- InSnGeTe (space group P-3m1): r2SCAN meta-GGA formation energy -0.23 eV/atom
- Ba2SrZr3O9 (space group P63/m): r2SCAN meta-GGA formation energy -3.52 eV/atom
- EuPtAu (space group Pnma): GGA-PBE formation energy -0.77 eV/atom
- cadmium carbonate (space group R32): r2SCAN meta-GGA formation energy -1.48 eV/atom; vs experiment: CdCO3 (R-3c): formation enthalpy = -750.6 kJ/mol
- NdVGe3 (space group P63/mmc): r2SCAN meta-GGA formation energy -0.57 eV/atom
- YOs2P2 (space group I4/mmm): r2SCAN meta-GGA formation energy -0.85 eV/atom
- Li2TeO4 (space group Imma): GGA-PBE formation energy -1.48 eV/atom
- CsBCl4 (space group P42/nmc): r2SCAN+rVV10 formation energy -1.65 eV/atom; vs experiment: CsBCl4 (phase not stated): formation enthalpy = -225 kcal/mol
- WFeP (space group P-62m): GGA-PBE formation energy -0.42 eV/atom
- LaNi2 (space group P6/mmm): GGA-PBE formation energy -0.32 eV/atom; vs experiment: LaNi2 (phase not stated): formation enthalpy = -59.9 kJ/mol
- Ba2SrSnN (space group R-3m): r2SCAN+rVV10 formation energy -0.79 eV/atom
- RaAc2S4 (space group Pnma): HSE06 hybrid DFT formation energy -2.36 eV/atom
- BaNiS2 (space group Cmcm): r2SCAN meta-GGA formation energy -1.37 eV/atom
- ScAu2 (space group I4/mmm): GGA-PBE formation energy -0.83 eV/atom; vs experiment: formation enthalpy = -250.2 kJ/mol (high-temperature direct synthesis calorimetry)
- O3-lithium chromium oxide: HSE06 hybrid DFT formation energy -2.34 eV/atom
- KAuMoS4 (space group I-4): r2SCAN meta-GGA formation energy -0.70 eV/atom
- PrBS3 (space group P-1): r2SCAN meta-GGA formation energy -1.41 eV/atom
- RbKO (space group P4/nmm): r2SCAN meta-GGA formation energy -1.09 eV/atom
- YGaF6 (space group R-3): GGA-PBE formation energy -3.37 eV/atom
- CaLuPd6Ge (space group P21/m): r2SCAN meta-GGA formation energy -0.80 eV/atom
- NaCl-type yttrium arsenide: r2SCAN meta-GGA formation energy -1.82 eV/atom; vs experiment: formation enthalpy = -77.4 kcal/mol (NaCl structure)
- CsP5 (space group Imm2), no spin: r2SCAN+rVV10 formation energy -0.23 eV/atom
- Rb3InP2 (space group Ibam): r2SCAN meta-GGA formation energy -0.50 eV/atom
- LaGd2O3Cl3 (space group Pmmn): GGA-PBE formation energy -3.09 eV/atom
- MnNi4Sn (space group F-43m): r2SCAN meta-GGA formation energy -0.10 eV/atom
- FeVO3(OH) (space group Cc): r2SCAN+U formation energy -1.86 eV/atom
- barium azide (space group P21/m): r2SCAN+rVV10 formation energy -0.29 eV/atom; vs experiment: formation enthalpy = -5.3 kcal/mol
- LiTaWO6 (space group P-421m): r2SCAN meta-GGA formation energy -2.67 eV/atom
- Li2CuSb (space group P63/mmc): r2SCAN+rVV10 formation energy -0.46 eV/atom
- Bi4O7 (space group P-1): r2SCAN meta-GGA formation energy -1.20 eV/atom
- Cr(BF4)F (space group C2): r2SCAN+rVV10 formation energy -2.92 eV/atom
- hexagonal lithium iodate: r2SCAN+rVV10 formation energy -1.05 eV/atom; vs experiment: formation enthalpy = -120.31 kcal/mol, or -1.0434 eV/atom (298 K)